[EAM (force field)] Cu2Ni3Co2 in R3m, #160, (0001) plane strained biaxially by -1%: energy difference ΔE with respect to the unstrained lattice = 2.506 meV atom⁻¹, mean in-plane stress σ∥ (positive = tensile) = -3.667 GPa
[MACE-MPA-0+D3(BJ) (machine-learned potential)] Mo3WSe3S3Te2 in Pm, #6, (001) plane strained biaxially by +4.5%: cell volume per atom = 22 Å³ per atom
[r²SCAN] TiSiC2 in P63mc: E_form = -0.3 eV/atom
[PBE+D3(BJ)] 2H-tungsten(IV) selenide, (0001) biaxial strain, ε∥ = -3%, ε⊥ = 0: energy difference ΔE with respect to the unstrained lattice = 28.89 meV atom⁻¹, mean in-plane stress σ∥ (positive = tensile) = -8.202 GPa
[HSE06@PBE] zirconium oxide in P4_2/nmc, #137, (110) plane strained biaxially by -3.6%: theoretical minimum direct band gap = 5.825 eV; vs experimental value: ZrO2 (tetragonal, P42/nmc): smallest direct gap 5.87 eV (film, nanostructure, 5 nm layers in Al2O3 nanolaminate, Al2O3 absorption subtracted, optical transmission and reflection)
[PET-OMat-S (machine-learned potential)] Ti3Zr3C4 in P3m1, #156: E_form = -0.7 eV/atom
[rev-vdW-DF2] IrSe2 in P-3m1, +2.4% biaxial strain in the (0001) plane: theoretical VBM–CBM gap = 0.0 eV; vs experimental value: IrSe2 (orthorhombic, Pnma): optical gap 1.0 eV (polycrystal, p-type, approximate value)
[r²SCAN] Mo3VN4 in P-3m1, #164: cell volume per atom = 10 Å³ per atom
[non-SCC DFTB (tight binding)] SiO2 in Fd-3m, +1% biaxial strain in the (111) plane, other dimensions held: wavenumber of the lowest-lying optical phonon at the Brillouin zone centre (negative if imaginary) = -56.98 cm^-1
[rVV10] Hg2SSe in Amm2, #38: unit cell dimension a = 3.917 Å, length of lattice vector b = 3.803 Å, cell parameter along the c axis = 13.50 Å, theoretical density = 8.460 g cm⁻³, average nearest-neighbor distance = 2.733 Å, shortest interatomic distance involving Hg = 2.657 Å
[GFN1-xTB (tight binding)] SnSiGe8C2 in Cm, #8, (010) plane strained biaxially by +1.6%: cell volume per atom = 20 Å³ per atom
[GGA-PBE] RbCs3Cl4 in I4/mmm, #139: cell volume per atom = 36 Å³ per atom
[GGA-PBE] dicesium telluride in Fdd2, #43 (remark: doubtful: it includes the strain energy of another functional's geometry): total energy with respect to the P63/mmc structure = 9.07 meV atom⁻¹
[GGA-PBEsol] NdFeO3 in Pm-3m, at 20 GPa (remark: not the ground state): cell volume per atom = 10 Å³ per atom; vs experimental value: NdFeO3 (Pnma) at ambient pressure: volume 11.82 Å³/atom (293 K, diffraction)
[PBE+D3] Sn2ZnMgO6 in R3, #146, (0001) plane strained biaxially by -2%: theoretical VBM–CBM gap = 1.9 eV
[GGA-PBE] thiospinel Ir2CuS4: unit cell dimension a = 9.931 Å, theoretical density = 7.815 g cm⁻³, average nearest-neighbor distance = 2.347 Å, minimum first-shell distance around S = 2.333 Å, longest S–neighbour distance in the first coordination sphere = 2.382 Å; vs experimental value: a = 9.847 Å (cuproiridsite), density 7.84 g/cm³ (cuproiridisite)
[HSE06@PBE] K3TeF in Pm-3m, -2.4% biaxial strain in the (001) plane: theoretical minimum direct band gap = 3.474 eV
[GGA-PBE] ZrPbSc2O6 in P4/mmm, #123: cell volume per atom = 13 Å³ per atom
[HSE06@PBE] W4SSe7 in P3m1, #156, +2.4% [1-100] uniaxial strain: theoretical minimum direct band gap = 1.432 eV
[GGA-PBE] Ga3In2P2As3 in Cm, #8, (010) plane strained biaxially by +1.5%: theoretical minimum direct band gap = 0.322 eV
[GGA-PBEsol] Mn3ZnO7 in R-3, #148, (0001) plane strained biaxially by -2%: theoretical VBM–CBM gap = 0.8 eV
[GGA-PBE] SnMg2SiO6 in R3, #146: bulk modulus = 155 GPa
[B3LYP] AlIn2PAs2 in P3m1, #156: theoretical VBM–CBM gap = 1.3 eV
[GFN1-xTB (tight binding)] In7P2As5 in R3m, #160: bulk modulus = 57 GPa